According to SevenNet-l3i5 (machine-learned potential), O-site P (PO) (site 1 of 3) in orthorhombic Ta2O5 (space group #65) (1/20 substitution) has a substitutional energy of 6.74 eV. According to DFT (r2SCAN), rhombohedral NbVCO (space group #160) has a formation enthalpy of -1.36 eV per atom. At the PBEsol+D3 level, a neutral Cl vacancy (VCl) in tetragonal CaFCl (space group #129) (+0.75% biaxial (001) strain, 24-atom supercell, elemental reference states) (remark: doubtful: it includes the strain energy of another functional's geometry) shows a defect formation enthalpy ΔH_f of 5.03 eV. According to DFT (PBE), the rhombohedral CoRhAl4(11-20) surface (space group #166) (t_film = 4.1 Å) has an average nearest-neighbor distance of 2.366 Å, a distance between the top and bottom atomic planes of the slab of 2.182 Å and a closest atom–atom distance of 2.337 Å. According to DFT (LDA), a sheet of BiSbSe2Te (space group R3m) (2 layers) has a calculated lowest direct bandgap of 0.421 eV. As measured, bulk BiSbSe2Te (tetradymite solid solution, R-3m) has a band gap of 0.3 eV (77 K, scanning tunneling spectroscopy). At the DFT (PBEsol) level, the monoclinic ZrVNi4(100) surface (space group #12) (t_film = 7.8 Å) shows an average nearest-neighbor distance of 2.455 Å, a distance between the top and bottom atomic planes of the slab of 6.274 Å and a closest atom–atom distance of 2.402 Å. According to DFT (r2SCAN), the orthorhombic PdSeS(010) surface (space group #29) (t_film = 11.4 Å) has a conduction band minimum below the vacuum level of 4.44 eV. According to DFT (r2SCAN), orthorhombic Th3In5 (space group #63) has a near-Fermi-level density of states (DOS, window half-width ≈ 0.4 eV) of 0.490 states/eV per atom.